First-principles data

| crystal | space group | system | theory | remark | result | experimental value |
|---|---|---|---|---|---|---|
| NbSi2O6 | P-31m | +0.75% uniaxial strain along [0001] | DFT (r2SCAN) | - | cell parameter a 4.622 Å; lattice parameter c 4.467 Å; ρ 4.924 g/cm³; mean nearest-neighbour (NN) spacing 1.812 Å; shortest Nb nearest-neighbour distance 2.077 Å; d_max from Nb to its first coordination shell 2.077 Å | - |
| Cu5O4PTe | P4/nmm, No. 129 | - | HSEsol+SOC | - | cell volume per atom 13.0 Å³/atom | - |
| Mg2O7Ta2 | C2/m, No. 12 | - | SG4 | - | me* 1.76 mₑ | - |
| wurtzite beryllium oxide | P63mc, No. 186 | +1.8% shear, axes [11-20] and [1-100] | hybrid DFT (HSE06) | - | calculated band gap Eg 9.62 eV | unstrained BeO (P63mc): band gap 10.6 eV |
| nickel oxide | Fm-3m, No. 225 | ferromagnetic | DFT-PBEsol | doubtful | formation energy per atom -0.51 eV atom⁻¹ | NiO (Fm-3m): formation enthalpy -1.242 eV/atom (298 K, Kubaschewski thermochemical tables) |
| Ag2AlMgSc4 | R-3m, No. 166 | ε_[11-20] = +2.25%, uniaxial | DFT-PBEsol | - | cell volume per atom 20.3 Å³/atom | - |
| CoPdNi | Imm2 | - | SOGGA | - | cell volume per atom 11.8 Å³/atom | - |
| AlH6Lu | R-3m, No. 166 | at 4 gigapascals | DD-r2SCANH | - | calculated band gap Eg 3.38 eV | - |
| Cl5GaNa4 | C2/m, No. 12 | - | hybrid DFT (HSE06) | - | mean Cl-site bond distance (CN = 6) 2.877 Å | - |
| Co2B | I4/mcm | - | DFT (r2SCAN) | - | N(E) within ~0.4 eV of EF 0.645 states/eV per atom; spin polarization near the Fermi level -61.00 %; GH 133.7 GPa; Hill-averaged Young's modulus 345.9 GPa; elastic constant C11 481.7 GPa; elastic constant C12 193.1 GPa | - |
| corundum-type In2O3 | R-3c | +6.75% shear strain between [1-100] and [11-20] | BLYP | - | strain-induced change in total energy 11.11 meV atom⁻¹; shear component of the stress tensor 3.852 GPa | - |
| HfAu4Zn | F-43m | - | DFT (LDA) | - | N(E) within ~0.2 eV of EF 0.424 states/eV per atom | - |
| Rh2Ga2Sn | P-3m1 | - | DFT-PBEsol | - | K0 137 GPa | - |
| CoNi2RuSi8 | R-3m, No. 166 | - | hybrid DFT (HSE06) | doubtful: it includes the strain energy of another functional's geometry | formation energy per atom -0.39 eV atom⁻¹ | - |
| Al2In2NP3 | P3m1, No. 156 | - | DFT (r2SCAN) | - | ρ 3.983 g/cm³; mean nearest-neighbour (NN) spacing 2.325 Å; cell parameter a 3.835 Å; lattice parameter c 12.78 Å | - |
| h-gallium telluride | - | at 6 gigapascals | r2SCAN+D3(BJ) | - | volumetric change -13.56 % | - |